DFT results

[PET-OMAD-S (machine-learned potential)] orthorhombic GeTeSe4 (Cmmm, no. 65), at 6 GPa: cell volume per atom = 23.9 Å^3/atom
[DFT (PBEsol)] cubic ordered AlAs0.25P0.75 (P-43m, no. 215): E_form = -0.52 eV/atom
[optB88-vdW] trigonal In4TeSeS2 (P3m1, no. 156) (remark: doubtful: the gap is so narrow that the bands may be crossed or inverted): theoretical electronic band gap = 0.06 eV
[DFT (PBEsol)] cubic intermetallic Ca3Pb (Pm-3m, no. 221), +1.6% uniaxial strain along [001]: ρ = 4.331 g cm⁻³, average nearest-neighbor distance = 3.518 Å, shortest Pb–X distance (X in the first shell) = 3.518 Å, longest Pb bond length in the first coordination shell = 3.552 Å, average strain perpendicular to the loading direction = -0.349 %
[HSE06@PBE] Hf2S3Se, sheet: theoretical electronic band gap = 1.85 eV
[PBE+U] monoclinic sodium iridium nickel oxide Na3IrNi2O6 (C2/m, no. 12): cell volume per atom = 10.9 Å^3/atom
[non-SCC DFTB (tight binding)] high quartz (SiO2), -2% biaxial strain in the (10-10) plane: energy difference ΔE with respect to the unstrained lattice = 7.086 meV atom⁻¹, avg. in-plane stress (+ = tension) = -4.374 GPa
[DFT (LDA)] epsilon-InSe: lowest zone-centre optic mode frequency (negative when imaginary) = 17.90 1/cm
[DFT (r2SCAN)] TaNF (Cmmm): electronic DOS in a window of about ±0.2 eV centered on the Fermi energy = 0.384 states/eV per atom
[DFT (LDA)] Cu2NI (I-4m2), at 2 GPa: cell volume per atom = 18.4 Å^3/atom
[PBE+D3(BJ)] monoclinic gold aluminum iodide AuAlI4 (C2/m, no. 12), at 3 GPa: cell parameter along the b axis = 3.937 Å, ρ = 6.854 g cm⁻³, average nearest-neighbor distance at the 6-coordinate Al site = 2.756 Å
[PBE+D3(BJ)] tetragonal tungsten selenide WSe3 (P-42_1m, no. 113), +1.6% biaxial strain in the (001) plane, other dimensions held: energy difference ΔE with respect to the unstrained lattice = 0.870 meV atom⁻¹, avg. in-plane stress (+ = tension) = 0.297 GPa
[DFT (r2SCAN)] orthorhombic indium gallium antimonide In2GaSb3 (Imm2, no. 44): theoretical E_g^dir = 0.302 eV
[PBE+D3(BJ)] hexagonal ordered W0.25Mo0.75S2 (P-6m2, no. 187), +0.75% uniaxial strain along [11-20]: average strain perpendicular to the loading direction = -0.136 %
[DFT (r2SCAN)] MgCdZnO3 (P21), -1.5% biaxial strain in the (001) plane: a = 3.314 Å, cell parameter along the b axis = 5.304 Å, unit cell dimension c = 9.019 Å, ρ = 5.329 g cm⁻³, average nearest-neighbor distance = 1.997 Å, shortest Mg–X distance (X in the first shell) = 1.937 Å
[DFT (PBEsol)] CuAu-ordered InGaSb2 (P-4m2), -2.4% uniaxial strain along [100]: energy difference ΔE with respect to the unstrained lattice = 3.790 meV atom⁻¹, uniaxial stress (+ tensile, − compressive) = -1.633 GPa
[PW91] Al3P2As (Imm2): cell volume per atom = 22.0 Å^3/atom
[PET-MAD-S 1.6+D3(BJ) (machine-learned potential)] trigonal In4Te2SeS (P3m1, no. 156): cell volume per atom = 31.5 Å^3/atom
[DFT (PBE)] orthorhombic intermetallic Co2PtPd (Cmmm, no. 65), -1% uniaxial strain along [001]: electronic DOS in a window of about ±0.2 eV centered on the Fermi energy = 1.166 states/eV per atom, Fermi velocity averaged over the Fermi surface = 3.205 10⁵ m/s, spin polarization near E_F = -68.94 %, highest spin moment of any atom = 1.903 μ_B, uniaxial stress (+ tensile, − compressive) = -3.199 GPa
[DFT (LDA)] tausonite (TiSrO3), +2% biaxial strain in the (001) plane, other dimensions held: average nearest-neighbor distance = 2.112 Å, shortest O–X distance (X in the first shell) = 1.931 Å, longest O bond length in the first coordination shell = 1.969 Å
[DFT (r2SCAN)] MnSb (F-43m) (remark: doubtful: it includes the strain energy of another functional's geometry): E_form = 0.09 eV/atom [measured: MnSb (P63/mmc): formation enthalpy -50 kJ/mol (298 K, thermochemical tables)]
[hybrid DFT (HSE06)] cuprite Cu2O: theoretical E_g^dir = 2.213 eV [measured: band gap 2.1 eV (cuprite)]
[DFT (LDA)] trigonal Ca2AsCl (P3m1, no. 156): lowest zone-centre optic mode frequency (negative when imaginary) = 98.57 1/cm
[WC] tetragonal intermetallic Ru2CoPtAl4 (P4/mmm, no. 123): electronic DOS in a window of about ±0.2 eV centered on the Fermi energy = 0.425 states/eV per atom
[PBE+D3(BJ)] alpha-BeBr2: ρ = 3.523 g cm⁻³, average nearest-neighbor distance = 2.194 Å, a = 5.521 Å, cell parameter along the b axis = 10.45 Å, unit cell dimension c = 5.517 Å, average nearest-neighbor distance at the 2-coordinate Br site = 2.194 Å [measured: density 3.47 g/cm³ (printed as specific gravity), a = 5.569, b = 10.405, c = 5.543 Å (diffraction, on the paper's own axes)]
[GFN1-xTB (tight binding)] hexagonal tungsten sulfide WS2 (P6_3/mmc, no. 194), +1% biaxial strain in the (0001) plane, other dimensions held: energy difference ΔE with respect to the unstrained lattice = 2.541 meV atom⁻¹, avg. in-plane stress (+ = tension) = 2.348 GPa
[DFT (LDA)] InAlO3 (Cm): cell volume per atom = 10.8 Å^3/atom
[MACE-MPA-0 (machine-learned potential)] rhombohedral indium scandium oxide InScO3 (R3, no. 146) (remark: without LO-TO splitting): maximum zone-center phonon frequency (no LO-TO splitting) = 587 1/cm
[DFT (LDA)] orthorhombic Mg6SeTe5 (Cmmm, no. 65), +2.4% biaxial strain in the (001) plane, other dimensions held: theoretical E_g^dir = 0.243 eV
[PBE+D3(BJ)] monoclinic aluminum chloride AlCl3 (C2/m, no. 12), +1.2% biaxial strain in the (001) plane: longest Cl bond length in the first coordination shell = 2.341 Å, (001) out-of-plane strain = -0.299 %
[PET-OMAD-S (machine-learned potential)] trigonal HgZnSSe (P3m1, no. 156), at 1 GPa: cell volume per atom = 23.4 Å^3/atom
[DFT (PBEsol)] monoclinic copper chromium oxide CuCrO2 (C2/m, no. 12), at 10 GPa: cell volume per atom = 9.8 Å^3/atom [measured: CuCrO2 (R-3m) at ambient pressure: volume 10.91 Å³/atom (diffraction)]